1. TlGaSeTe in No. 187: r²SCAN+D3(BJ) calculated largest spacing between adjacent energy levels near the Fermi level 0.299 eV, calculated energy gap between occupied and unoccupied states 0.061 eV
2. WMoSeTe3 in No. 156: rev-vdW-DF2 mean atomic volume 24.1 A^3/atom
3. rock-salt InSe in Fm-3m, (110) surface, 6.3 Å film: PW91 calculated electronic band gap 0.00 eV [lab value: bulk InSe (rhombohedral, R3m): band gap = 1.32 eV (indirect)]
4. TiNbGeSi3 in C2: r2SCAN mean atomic volume 14.7 A^3/atom
5. MnS in Fm-3m, (001) surface, 14.9 Å film: PBE (remark: not the ground state) work function φ 4.02 eV
6. PaC2 (protactinium dicarbide), (001)-oriented slab, thickness ≈ 9 Å: PBEsol work function φ 4.51 eV
7. MgCdSe2(11-20) slab in No. 160, slab thickness = 8.6 Å: PBE ionisation energy 6.01 eV
8. CdO (cadmium(II) oxide) in No. 225, neutral vacancy on the cadmium sublattice, cadmium-rich, 32 atoms/cell: PBE (remark: doubtful) ΔEf 3.61 eV
9. AuInTe2(11-20) slab in No. 156, slab thickness = 9.1 Å: PBEsol average nearest-neighbor distance 2.727 Å, film thickness (nucleus to nucleus) 7.944 Å, shortest nearest-neighbor distance 2.642 Å
10. TaW2N3(11-20) slab in No. 187, slab thickness = 8.7 Å: rev-vdW-DF2 (remark: doubtful: it includes the strain energy of another functional's geometry) surface energy per unit area 2.39 J/m²
11. TaWSi4(010) slab in No. 65, slab thickness = 8.0 Å: PBE density of states within about 0.2 eV of the Fermi energy 0.391 states/eV per atom
12. Nb2CAs MAX phase, neutral arsenic antisite on the carbon site, 32-atom supercell, elemental reference states: PBEsol ΔEf 2.30 eV
13. BaCa2F6(10-10) slab in No. 164, slab thickness = 3.5 Å: PBEsol average nearest-neighbor distance 2.226 Å, film thickness (nucleus to nucleus) 2.642 Å, shortest nearest-neighbor distance 2.123 Å
14. Li2VAlO4 in Pmmn: PET-OMat-S (machine-learned potential) mean atomic volume 10.2 A^3/atom
15. BaSbO2Cl in No. 63: WC mean atomic volume 20.5 A^3/atom [lab value: volume = 20.63 Å³/atom (diffraction)]
16. FeCoB2 in No. 31: PET-OMat-S (machine-learned potential) bulk elastic modulus 275 GPa
17. BeGeAs2(11-20) slab in No. 160, slab thickness = 5.7 Å: LDA (remark: doubtful) density of states within about 0.2 eV of the Fermi energy 0.272 states/eV per atom
18. B2 AlRu(110) slab in No. 221, slab thickness = 4.2 Å: LDA surface energy per unit area 2.74 J/m²
19. NiSi (nickel monosilicide) in No. 59, (001) face, slab thickness = 14.0 Å: PBE (remark: doubtful: it includes the strain energy of another functional's geometry) surface energy per unit area 1.87 J/m²
20. B-tantalum(V) oxide(001) slab, slab thickness = 13.4 Å: HSEsol CBM depth below vacuum 5.36 eV [lab value: Ta2O5 (phase not stated): electron affinity = 3.2 eV]
21. SrB6 in Pm-3m, (110) surface, 14.8 Å film: PBEsol work function φ 4.93 eV [lab value: SrB6 (Pm-3m): work function = 2.67 eV (thermionic emitter)]
22. zeta′-Ag2Ga, tin substituting for gallium (site 1 of 2), site fraction 1/9: r2SCAN unit-cell edge length a 7.750 Å, lattice parameter c 2.964 Å, average distance from the impurity site to the 11 nearest atoms 2.923 Å, change in cell volume per atom 2.183 %
23. 211 MAX phase Zr2AlC, neutral zirconium antisite on the aluminum site, 32-atom supercell, elemental reference states: MACE-MPA-0 (machine-learned potential) ΔEf 0.66 eV
24. In2SeS in No. 156, atomically thin sheet, 3-layer: PBE+D3(BJ) cleavage energy Ecl 0.31 J/m²
25. PbSi4C5 in R3m, neutral C vacancy (site 2 of 5), 30-atom cell: PBE+D3 calculated energy gap between occupied and unoccupied states 0.000 eV
26. Mg2SnS3 in P-3m1, (10-10) surface, 9.8 Å film: PBEsol CBM depth below vacuum 3.36 eV
27. SrCaPBr(110) slab in No. 123, slab thickness = 9.2 Å: PBEsol+D3(BJ) calculated electronic band gap 0.52 eV
28. SrHfO3 (strontium hafnium oxide) in No. 62, scandium substituting for hafnium, site fraction 1/8: PBEsol (remark: doubtful: the moment doesn't fit the electron count, so bands are partly filled on this k-mesh) total magnetization of the cell 0.821 Bohr magnetons, largest local magnetic moment (spin contribution) 0.072 Bohr magnetons
29. Te3MoO12 in No. 123: PBEsol ρ_calc 5.123 g cm⁻³, average nearest-neighbor distance 1.891 Å, unit-cell edge length a 7.575 Å, lattice parameter c 3.789 Å, average distance between Te and its 6 nearest neighbours 1.896 Å
30. TiMoN2 in P-3m1, (10-10) surface, 7.3 Å film: PET-OMat-S (machine-learned potential) surface energy per unit area 1.68 J/m²
31. ZrN (zirconium mononitride) in No. 139, molybdenum substituting for zirconium, 1-in-16 doping, with -0.75% equibiaxial strain parallel to (001): PET-OMat-S (machine-learned potential) substitution energy E_sub 3.17 eV
32. Tl3As5O9 in P31m, sheet, 1 layer: rev-vdW-DF2 (remark: doubtful) CBM depth below vacuum 5.64 eV